According to r²SCAN+rVV10, a neutral V_{Te} center in tetragonal Ba3 Hg1 Te3 [P4/nmm, no. 129] has a change in net spin moment caused by a single vacancy of 0.09 Bohr magnetons.
According to r²SCAN, cubic Al1 Cr4 Na1 Te8 [F-43m, no. 216] has a max. atomic moment of 3.20 Bohr magnetons, a Js of 0.35 T and a ferromagnetic stabilization energy relative to the lowest competing magnetic order of 2 meV per magnetic atom.
At the r²SCANh level, monoclinic Li2 Ni23 O24 [P2/m, no. 10] shows a calculated band gap of 3.85 eV.
At the r²SCAN+rVV10 level, the (110) surface of monoclinic Al3 In1 Mg2 Se4 Te4 [P2, no. 3] shows a surface formation energy of 0.56 J/m².
According to r²SCAN+rVV10, rhombohedral tin diselenide [R-3m, no. 166] has a magnetization M of 0.00 μ_B/atom.
At the r²SCAN+U level, monoclinic Al4 Ge1 Ni1 O9 [Cc, no. 9] shows a max. atomic moment of 1.66 Bohr magnetons, a Js of 0.00 T and a ferromagnetic stabilization energy relative to the lowest competing magnetic order of -1 meV per magnetic atom.
According to r²SCAN+rVV10, tetragonal Al1 Cd2 Li1 S6 Zn2 [I-42d, no. 122] has a volume per atom of 21.1 A^3/atom.
At the r²SCAN level, orthorhombic La2 Pb5 Sn3 [Cmmm, no. 65] shows a formation enthalpy of -0.42 eV per atom.
According to r²SCAN, monoclinic Ga2 O7 Si2 [P2_1/c, no. 14] has a formation energy with respect to competing phases of 54 meV per atom.
According to r²SCAN+rVV10, orthorhombic B3 F1 N2 O1 [Pnnm, no. 58] has a calculated minimum direct energy gap of 5.72 eV.
According to HSE06, trigonal Be1 Se7 Te1 Zn7 [P3m1, no. 156] has a calculated band gap of 1.53 eV.
According to HSE06, cubic As1 Cs2 Ge3 Li1 [P2_13, no. 198] has a formation enthalpy of -0.33 eV per atom.
At the RPBE level, the (100) surface of Ga9Ge2SiBiAs5 [Cm] shows an E_ads(H) from RPBE of -0.07 eV, an OH adsorption energy (RPBE) of 0.05 eV and an E_ads(H) − E_ads(OH) (RPBE) of -0.13 eV.
According to HSE06, cubic Mo1 O6 W1 [P-43m, no. 215] has a calculated minimum direct energy gap of 2.64 eV, a density of 5.61 g/cm3 and a formation energy with respect to competing phases of 12 meV per atom.
According to r²SCAN+rVV10, monoclinic Al1 Ir1 Pd1 Si1 Te2 [P2_1/c, no. 14] has a density of 8.45 g/cm3 and a cohesion energy of 4.75 eV per atom.
When MnAs (P63/mmc) is measured, the bulk modulus is 28.8 GPa (single crystal, Reuss value from compliances measured by Dörfler and Bärner). At the r²SCAN level, NiAs-type manganese arsenide shows a B0 of 69 GPa.